compound, symmetry, system, method, remark, result, expt.
Ga3AlP4, P-4m2, -, LDA, -, calculated energy gap 1.44 eV, -
ordered TiTa₀.₅Nb₀.₅N₂, "P2/m, #10", at 8 GPa, r²SCAN, -, average DOS within approximately ±0.2 eV of the Fermi level 0.412 states/eV per atom, -
ordered Hf₀.₂₅Zr₀.₇₅O₂, "Pmm2, #25", "(100) biaxial strain, ε = -1.6%", r²SCAN, -, calculated energy gap 4.59 eV, -
PtAsF, -, 2D slab, PBEsol, doubtful, valence band maximum below the vacuum level 6.09 eV, -
RhCo, P-6m2, -2.4% biaxial strain in the (10-10) plane, rSCAN, -, average DOS within approximately ±0.2 eV of the Fermi level 0.762 states/eV per atom; average Fermi velocity 4.620 10⁵ m/s; spin polarization near the Fermi level -43.73 %; maximum local spin moment 2.060 Bohr magnetons, -
Rb₂HfCl₆, "Fm-3m, #225", lattice fixed to that of Cs₂HfCl₆, PBE, -, calculated min. direct gap 4.237 eV, -
Cu2FeSnSe4, I-42m, -, LDA, -, average DOS within approximately ±0.4 eV of the Fermi level 0.447 states/eV per atom; maximum local spin moment 3.010 Bohr magnetons, -
MgGa2S2Se2, C2, +0.75% biaxial strain in the (001) plane, PBE, -, calculated energy gap 2.33 eV, -
Na₂CdPbO₄, "I-4m2, #119", at 3 GPa, GLLB-SC, -, calculated min. direct gap 2.525 eV, -
SnSi3, P3m1, on the lattice of GeSi3, PBEsol, -, average DOS within approximately ±0.2 eV of the Fermi level 0.113 states/eV per atom, -
ordered Si₀.₅Ge₀.₂₅Sn₀.₂₅, "Pmm2, #25", +3% [001] uniaxial strain, PW91, -, calculated energy gap 0.00 eV, -
LuTaO₄, "P-4m2, #115", -, PBE, doubtful, c-axis lattice parameter 5.327 angstrom, -
NaBeSb, "P6₃/mmc, #194", "(0001) biaxial strain, ε = -2.4%", PBEsol, -, calculated energy gap 0.66 eV, -
VHfSi₂, "Pmmm, #47", -, PBEsol, -, average DOS within approximately ±0.2 eV of the Fermi level 0.725 states/eV per atom; average Fermi velocity 3.934 10⁵ m/s, -
Nb2TiWO8, Cm, +1.5% uniaxial strain along [001], SevenNet-0 (machine-learned potential), -, total energy per atom referenced to zero strain 0.679 meV/atom; axial stress under uniaxial loading (tensile positive) 1.210 GPa, -
ZrN, "P6₃/mmc, #194", -, PBEsol, -, average DOS within approximately ±0.2 eV of the Fermi level 0.369 states/eV per atom, -
zincblende ZnO, -, "uniaxial ε_[111] = +1.6%, ε⊥ = 0", PBE+D3(BJ), -, total energy per atom referenced to zero strain 1.905 meV/atom; axial stress under uniaxial loading (tensile positive) 3.446 GPa, -
In3ScO6, R3, -, revPBE, doubtful: it includes the strain energy of another functional's geometry, E_f -1.87 eV per atom, -
cubic PbTiO3, Pm-3m, -, PW91, -, calculated min. direct gap 1.603 eV, -
2H-CuInO2, P63/mmc, -, LDA, -, calculated energy gap 0.36 eV, -
ordered Sc₀.₇₅Al₀.₂₅N, "P-43m, #215", -0.75% [110] uniaxial strain, PBEsol, -, electron effective mass m* 0.49 m0, -
Ba2LaNbSe6, C2/m, -, PBE, -, theoretical density 5.208 g/cm^3; mean NN distance 2.772 angstrom; unit cell dimension a 12.93 angstrom; cell length b 7.538 angstrom; c-axis lattice parameter 7.764 angstrom; interaxial angle β in the conventional cell 124.3 °, -
WMoN2, Pmc21, -1.5% biaxial strain in the (100) plane, r²SCAN, -, unit cell dimension a 2.882 angstrom; cell length b 4.939 angstrom; c-axis lattice parameter 5.573 angstrom; theoretical density 12.88 g/cm^3; mean NN distance 2.143 angstrom; d_min(Mo–first shell) 2.168 angstrom, -
B2 ScAl, -, -, SevenNet-l3i5 (machine-learned potential), -, elastic stiffness constant C11 68.22 GPa; elastic stiffness constant C12 77.65 GPa; elastic stiffness constant C44 40.48 GPa, -
MnSn₂, "I4/mcm, #140", -, PET-OMat-S (machine-learned potential), -, volume per atom 19.4 Å³/atom, "volume 19.94 Å³/atom (157 K, diffraction)"
MgZn₂O₃, "I-4m2, #119", "(100) biaxial strain, ε = +0.5%", PBEsol, -, lowest ω_opt(Γ) (< 0 if imaginary) 114.8 1/cm; mean electronic dielectric constant ε∞ 4.235; mean long-wavelength refractive index 2.058, -
Ag6CSe, P-6m2, -, PBE, -, average DOS within approximately ±0.2 eV of the Fermi level 0.281 states/eV per atom, -
MgMn2Se4, Fd-3m, no spin, r²SCAN, doubtful: it includes the strain energy of another functional's geometry, total energy relative to the ferromagnetically initialized calculation 1699 meV per Mn atom, -
quartz-type GeO₂, -, -, PBEsol, -, volume per atom 13.6 Å³/atom, volume 13.53 Å³/atom (diffraction)
Ti2TaNbAl12, Pmmm, -, r²SCAN, -, E_f -0.43 eV per atom, -
Bi3AsS3, R3m, -, PBEsol, -, electron effective mass m* 1.02 m0, -
ordered PbZr₀.₅Ti₀.₅O₃, "P4/mmm, #123", at 9 GPa, PBE, -, calculated energy gap 1.66 eV, -